Computed values

Au8Be intermetallic [P-3m1], no spin by DFT (r2SCAN) → volume 17.4 Å³/atom
MgP2O4F4 [C2/c] by r²SCAN+rVV10 → volume 11.9 Å³/atom
KRuS2O8 [R-3] by DFT (r2SCAN) → volume 13.1 Å³/atom
alpha-Nd by DFT (r2SCAN) → volume 35.6 Å³/atom [experiment: volume 34.18 Å³/atom (diffraction)]
MoF4 [Fddd] by r²SCAN+rVV10 → volume 11.3 Å³/atom
RaBaBr4 [P21/m] by r²SCAN+rVV10 → volume 34.8 Å³/atom
Cs4Ba3Mg10P10 [R-3m] by LAK → volume 28.7 Å³/atom
KH3PO4F [P1] by r²SCAN+rVV10 → volume 11.9 Å³/atom [experiment: KH3PO4F (P21/c): volume 11.91 Å³/atom (250 K, diffraction)]
Sc2Co4NiZn3 intermetallic [R-3m] by DFT (r2SCAN) → volume 13.2 Å³/atom
EuMgPd intermetallic [Pnma] by DFT (PBE) → volume 23.7 Å³/atom [experiment: volume 23.96 Å³/atom (diffraction)]
CoAsTe [Pmn21] by DFT (PBE) → volume 18.7 Å³/atom
lithium zinc oxide (Li2ZnO2) [P42/nmc] by r²SCANh → volume 9.5 Å³/atom
thallium vanadium chloride (TlVCl3) [P63/mmc] by DFT (r2SCAN) → volume 25.0 Å³/atom
sodium silver mercury sulfide (Na8Ag2Hg2S7) [Fmm2] by DFT (r2SCAN) → volume 23.2 Å³/atom
K3Lu5O9 [P-31m] by hybrid DFT (HSE06) → volume 15.3 Å³/atom
Rb2WO4 [P-3m1] by DFT (PBE) → volume 22.6 Å³/atom [experiment: Rb2WO4 (C2/m): volume 20.38 Å³/atom (diffraction)]